First-principles data

HSE run on monoclinic Na3ScBr6 (space group P21/c, #14) finished: atomic volume = 28.6 Å3/atom [experiment: Na3ScBr6 (P-31c): volume 29.78 Å³/atom (diffraction)]